Simulation summary

With CHGNet 0.3.0 (machine-learned potential), we obtain for calcium cobalt nickel oxide (CaCoNi3O8) [R-3m] (remark: without LO-TO splitting) a top optical phonon of 588 cm-1. With EAM (force field), we obtain for Ti5Mg3 [Cmmm] (remark: without LO-TO splitting) a top optical phonon of 364 cm-1. With SevenNet-0 (machine-learned potential), we obtain for Cr3Cu [Cmmm] (remark: without LO-TO splitting) a top optical phonon of 323 cm-1. Calculations on Lu2Zr2S7 [Fd-3m] with DFT (PBEsol) (remark: without LO-TO splitting) yield a top optical phonon of 407 cm-1. Calculations on calcium zinc sulfide (Ca2ZnS3) [P-3m1] with DFT (PBEsol) (remark: without LO-TO splitting) yield a top optical phonon of 326 cm-1. Calculations on Sc2ZnSb4 [P-4m2] with PET-MAD-S 1.6 (machine-learned potential) (remark: without LO-TO splitting) yield a top optical phonon of 193 cm-1. With HISS, we obtain for TaLa2N3O [Immm] (remark: without LO-TO splitting) a top optical phonon of 677 cm-1. Calculations on C12H11Cl3CoN6 [P-1] (at 2 GPa) with rVV10 (remark: without LO-TO splitting) yield a top optical phonon of 3210 cm-1. With MACE-MPA-0 (machine-learned potential), we obtain for intermetallic TiFePtNi [P4mm] (remark: without LO-TO splitting) a top optical phonon of 240 cm-1. Calculations on titanium cobalt silicide (Ti2CoSi2) [P4/mbm] with HSE06 hybrid DFT (remark: without LO-TO splitting) yield a top optical phonon of 495 cm-1. With HSE06 hybrid DFT, we obtain for intermetallic MgZrHg [P4/nmm] (remark: without LO-TO splitting) a top optical phonon of 224 cm-1. Calculations on Cs2TeO4 (cesium tellurate) [I4/mmm] with SevenNet-0 (machine-learned potential) (remark: doubtful: it relaxed to a cell whose proportions differ from the given one's by over 8%; without LO-TO splitting) yield a top optical phonon of 661 cm-1. With DFT (PBEsol), we obtain for Al2B2P3Sb [P3m1] (remark: without LO-TO splitting) a top optical phonon of 746 cm-1. With r2SCAN+D3(BJ), we obtain for WMo2TiSe8 [P3m1] (remark: without LO-TO splitting) a top optical phonon of 351 cm-1. Calculations on potassium sodium aluminum germanide (KNaAl2Ge2) [P4mm] with DFT (PBEsol) (remark: without LO-TO splitting) yield a top optical phonon of 321 cm-1. Calculations on intermetallic Ti3NbCo2 [P4/mmm] with DFT (PBEsol) (remark: without LO-TO splitting) yield a top optical phonon of 323 cm-1. With SevenNet-0 (machine-learned potential), we obtain for intermetallic Ti5Fe4Rh [P4/mmm] (remark: without LO-TO splitting) a top optical phonon of 287 cm-1. With B3LYP, we obtain for LiScO2 (lithium scandate) [R-3m] (remark: without LO-TO splitting) a top optical phonon of 813 cm-1. Calculations on In5BP4Sb2 [Pm] with PET-OMAD-S (machine-learned potential) (remark: without LO-TO splitting) yield a top optical phonon of 640 cm-1. Calculations on strontium calcium chromium oxide (SrCaCr2O8) [I-4m2] with DFT (PBEsol) (remark: without LO-TO splitting) yield a top optical phonon of 930 cm-1. Calculations on Mg5Hg2Se3Te4 [R3m] with PET-OMat-S+D3(BJ) (machine-learned potential) (remark: without LO-TO splitting) yield a top optical phonon of 296 cm-1. With SevenNet-l3i5 (machine-learned potential), we obtain for cadmium tin sulfide (Cd2SnS3) [Immm] (remark: without LO-TO splitting) a top optical phonon of 217 cm-1. With PET-OMat-S (machine-learned potential), we obtain for intermetallic YPt2Pb [P6_3/mmc] (remark: without LO-TO splitting) a top optical phonon of 141 cm-1. With MACE-MPA-0 (machine-learned potential), we obtain for intermetallic Fe4Pd3 [I4/mmm] (remark: without LO-TO splitting) a top optical phonon of 217 cm-1. With DFT (PBEsol), we obtain for intermetallic CaPb3 [Pm-3m] (biaxial ε∥ = -3%, (001) plane) (remark: without LO-TO splitting) a top optical phonon of 165 cm-1. With DFT (PBEsol), we obtain for Ca2PdH4 [I4/mmm] (remark: without LO-TO splitting) a top optical phonon of 1778 cm-1. With DFT (PBEsol), we obtain for alpha-niobium dioxide (biaxial ε∥ = -0.5%, (001) plane) (remark: without LO-TO splitting) a top optical phonon of 759 cm-1. With r2SCAN meta-GGA, we obtain for cubic BTO (remark: without LO-TO splitting) a top optical phonon of 472 cm-1. In experiments on BaTiO3 (P4mm), the highest zone-centre phonon is 519 cm⁻¹ (polycrystal, Raman). With PET-OMAD-S (machine-learned potential), we obtain for Zn2SeTe [P3m1] (remark: without LO-TO splitting) a top optical phonon of 228 cm-1. With PET-MAD-S 1.6 (machine-learned potential), we obtain for Al2GaB2P5 [R3m] (remark: without LO-TO splitting) a top optical phonon of 753 cm-1. Calculations on HfCrAu6 [P4/mmm] with MACE-MPA-0 (machine-learned potential) (remark: not the ground state; without LO-TO splitting) yield a top optical phonon of 162 cm-1. Calculations on indium gallium aluminum antimonide (InGaAlSb3) [Cm] with DFT (PBEsol) (remark: without LO-TO splitting) yield a top optical phonon of 306 cm-1.